HfSSe in P3m1 by vdW-DF2 => computed smallest direct gap 1.577 eV
WMoN2 in P63/mmc by PET-MAD-S 1.6 (machine-learned potential) => elastic constant C44 163.3 GPa
Ba2TiVO6 in P4/mmm, +2% uniaxial strain along [001] by r²SCAN => magnetic moment 0.10 μB per atom
Ga4PAs3 in Pm, at 1.5 GPa by r²SCAN+D3(BJ) => computed smallest direct gap 1.218 eV; vs measured: Ga4PAs3 (alloy, F-43m): band gap 1.72 eV (film, photoluminescence)